Computed values

Q: What does GFN1-xTB (tight binding) give for WZ InAs?
A: The cell volume per atom is 28.1 Å3/atom.
Measurements on InAs (F-43m) find a volume of 27.79 Å³/atom (diffraction).